Calculated properties

With HSE06@PBE, we obtain for the (001) surface of α-cristobalite SiO2 (P41212) (5.2 Å film) an ionization potential (IP) of 8.98 eV. As measured, SiO2 (amorphous) has an ionisation energy of 9.4 eV.
With PBE, we obtain for a (11-20)-oriented surface of Cd2PI (P3m1) (8.7 Å film) an ionization potential (IP) of 5.23 eV.
With WC, we obtain for a (11-20)-oriented surface of ordered CaSe0.5Te0.5 (R3m) (7.1 Å film) an ionization potential (IP) of 4.81 eV.
With SCAN, we obtain for a (110)-oriented surface of ordered Sc0.8Al0.2N (C2/m) (8.8 Å film) an ionization potential (IP) of 3.32 eV.
Calculations on a (10-10)-oriented surface of wurtzite CdS (P63mc) (10.9 Å film) with PBE yield an ionization potential (IP) of 5.94 eV. As measured, CdS (P63mc) has an ionisation energy of 7.26 eV (photoemission).
Calculations on a (001)-oriented surface of InGaS3 (C2/m) (7.0 Å film) with r2SCAN (remark: doubtful: a label or description may not fit the structure that was computed) yield an ionization potential (IP) of 5.95 eV.
Calculations on a (11-20)-oriented surface of ZrSiC2 (R3m) (9.9 Å film) with LDA yield an ionization potential (IP) of 3.89 eV.
With BLYP, we obtain for a 2D sheet of Sb3GaSeS3Te2 (remark: doubtful) an ionization potential (IP) of 4.64 eV.